First-principles data

Q: What does PBEsol give for ZrMoN2 (space group P-6m2)?
A: The near-Fermi-level density of states (DOS, window half-width ≈ 0.2 eV) is 0.257 states/eV per atom and the average Fermi velocity is 2.571 10⁵ m/s.

Task: estimate the Stillinger-Weber (force field) result for CdZn3Se2Te2 (space group Pm).
Answer: modulus of rigidity (Hill average) 28.52 GPa and VRH-averaged elastic modulus E 74.45 GPa

Task: estimate the PBE result for SrBaZr2O6 (space group Fm-3m).
Answer: relative energy E_rel (reference: Amm2 ordering) 3.081 meV/atom

Task: estimate the PBE result for Fe9PtSn2 (space group Cmmm).
Answer: near-Fermi-level density of states (DOS, window half-width ≈ 0.4 eV) 0.880 states/eV per atom, electron spin polarization in an energy window around E_F -35.85 % and max. atomic spin moment m_s 2.342 μ_B

Task: estimate the LDA result for NiSi (space group Fm-3m).
Answer: near-Fermi-level density of states (DOS, window half-width ≈ 0.2 eV) 0.613 states/eV per atom and average Fermi velocity 7.711 10⁵ m/s

Task: estimate the HSE06@PBE result for Y2AsPS8 (space group I-4m2).
Answer: calculated band gap 1.24 eV

Task: estimate the MS2 result for Pb3Hf2TiO9 (space group P4/mmm).
Answer: calculated band gap 1.95 eV

Q: What does LDA give for LaMnSi2 (space group Cmcm) (-3% biaxial strain parallel to (100), zero out-of-plane strain)?
A: The near-Fermi-level density of states (DOS, window half-width ≈ 0.2 eV) is 0.582 states/eV per atom, the electron spin polarization in an energy window around E_F is -17.58 % and the max. atomic spin moment m_s is 1.502 μ_B.
In experiments on unstrained LaMnSi2 (TbFeSi2 type, Cmcm), the ordered moment is 2.07 μB (for Mn, neutron diffraction).

Task: estimate the PBE result for Ga3AlO6 (space group Cm) (-0.75% uniaxial strain parallel to [001]).
Answer: calculated direct gap E_g,dir 2.574 eV
When Al0.5Ga1.5O3 (alloy, monoclinic beta, C2/m) is measured, the band gap is 5.15 eV (film, XPS energy loss onset).

Q: What does PBE give for a 2D sheet of Ge2SSe (under an in-plane biaxial strain of +1.5%)?
A: The VBM depth below vacuum is 4.89 eV.

Task: estimate the r2SCAN result for bracewellite (HCrO2).
Answer: V/N 8.1 Å^3/atom
Measurements on HCrO2 (Pmn21) find a volume of 7.82 Å³/atom (diffraction).

Task: estimate the LDA result for K2Te (space group Fm-3m).
Answer: V/N 41.5 Å^3/atom
When it is measured, the volume is 46.50 Å³/atom (diffraction).

Q: What does r²SCAN+rVV10 give for BiSb3SeTe5 (space group Cm) (remark: doubtful: the gap is so narrow that the bands may be inverted)?
A: The electron effective mass m* is 0.12 m₀.

Task: estimate the PBEsol result for NbP (space group I41md) (+1% (001) biaxial strain).
Answer: strain energy 3.769 meV/atom and mean in-plane stress (negative in compression) 4.051 GPa

Task: estimate the r2SCAN result for Ba3WO6 (space group R-3) (+0.8% biaxial strain in the (0001) plane).
Answer: calculated direct gap E_g,dir 3.400 eV

Q: What does PBEsol give for La2PbZrO6 (space group R-3) (remark: without LO-TO splitting)?
A: The ω_max(Γ) is 638 cm-1.